First-principles data

r2SCAN+D3(BJ)-ATM gives hexagonal Mg2PtSi in P63/mmc, no. 194 (fixed Mg2PtAl cell) a density of states within about 0.2 eV of the Fermi energy of 0.223 states/eV per atom.

r2SCAN-L predicts that tetragonal Ba2TaSnO6 in P4/mmm, no. 123 has a density of states within about 0.2 eV of the Fermi energy of 0.100 states/eV per atom.

HSE06 gives tetragonal IrSn2 in I4/mcm, no. 140 a density of states within about 0.2 eV of the Fermi energy of 0.232 states/eV per atom.

BEEF-vdW gives cubic HfZr3C in Pm-3m, no. 221 a density of states within about 0.2 eV of the Fermi energy of 1.176 states/eV per atom.

LDA gives shandite-type Rh3In2S2 a density of states within about 0.2 eV of the Fermi energy of 0.479 states/eV per atom.

AM05 predicts that tetragonal CaAl3Zn in I4mm, no. 107 (fixed CaMg3Zn cell) has a density of states within about 0.2 eV of the Fermi energy of 0.365 states/eV per atom.

HSE06 predicts that cubic Mn3Pt in Pm-3m, no. 221 ((110) plane strained biaxially by +3%) has a density of states within about 0.2 eV of the Fermi energy of 0.384 states/eV per atom, a degree of spin polarisation around E_F of -37.10 % and a max. atomic spin moment m_s of 3.928 μB. In experiments on Mn3Pt (Pm-3m), the ordered moment is 3 μB (for Mn, give or take 0.3, at 77 K, by neutron diffraction, on a powder).

PBEsol predicts that triclinic Cd2SnPbGe2P2As2 in P1, no. 1 ((100) plane strained biaxially by -0.8%) has a density of states within about 0.2 eV of the Fermi energy of 0.118 states/eV per atom, a total energy per atom referenced to zero strain of 0.845 meV atom⁻¹ and an avg. in-plane stress (+ = tension) of -0.709 GPa.

vdW-DF2 gives tetragonal RhCu2 in I4/mmm, no. 139 a density of states within about 0.2 eV of the Fermi energy of 1.221 states/eV per atom and an avg. Fermi velocity v_F of 2.901 10⁵ m/s.

PBEsol predicts that orthorhombic Nb2CSi in Pmn21, no. 31 has a density of states within about 0.2 eV of the Fermi energy of 0.366 states/eV per atom, an arithmetic mean of the Voigt and Reuss shear moduli of 98.07 GPa, an E_Hill of 250.5 GPa, a Voigt-Reuss-Hill Poisson ratio ν_VRH of 0.277, a polycrystalline P-wave velocity of 6.870 km/s and a S-wave velocity of the polycrystalline material of 3.815 km/s.

r2SCAN+rVV10 predicts that tetragonal Hf2Zr2N3 in I4/mmm, no. 139 has a density of states within about 0.2 eV of the Fermi energy of 0.442 states/eV per atom.

PBEsol predicts that orthorhombic LaNi in Cmcm, no. 63 has a density of states within about 0.2 eV of the Fermi energy of 0.832 states/eV per atom, an avg. Fermi velocity v_F of 3.978 10⁵ m/s, a directionally averaged bare plasma frequency of 4.634 eV and a direction-averaged ρλ of 11.14 10⁻¹⁶ Ω m².

WC gives tetragonal Ru2Cu in I4/mmm, no. 139 (fixed Ru2Pt cell) a density of states within about 0.2 eV of the Fermi energy of 0.927 states/eV per atom and an avg. Fermi velocity v_F of 4.722 10⁵ m/s.

BLYP gives InNiSb in F-43m a density of states within about 0.2 eV of the Fermi energy of 0.439 states/eV per atom and an avg. Fermi velocity v_F of 6.894 10⁵ m/s.

LDA predicts that Mg2La3In in P4/mmm (remark: doubtful: the average over energy may be far from the value at the Fermi level itself, and can even change the other way) has a density of states within about 0.2 eV of the Fermi energy of 1.253 states/eV per atom.

SCAN+rVV10 gives trigonal Cu4SSeTe2 in P3m1, no. 156 a density of states within about 0.2 eV of the Fermi energy of 0.709 states/eV per atom.